As2Sb2S3Se3 (space group R3m), at 1 GPa | optB88-vdW | effective mass of electrons: 0.38 m0
InGaS3 (space group R-3), +1.5% uniaxial strain along [0001], other dimensions held | HSE06@PBE (remark: doubtful: the step to a band edge, which was taken from another method's bands, may not hold here) | calculated lowest direct bandgap: 1.122 eV; vs experiment: unstrained InGaS3 (P61): band gap 2.73 eV (imaging spectroscopic ellipsometry)
ZrMoN2 (space group P-3m1) | WC (remark: doubtful: it includes the strain energy of another functional's geometry) | formation energy per atom: -1.2 eV atom⁻¹
hexagonal close-packed aluminum, +1% biaxial strain in the (0001) plane | DFT (r2SCAN) | min. optical phonon freq. at Γ (imag. as negative): 162.5 cm^-1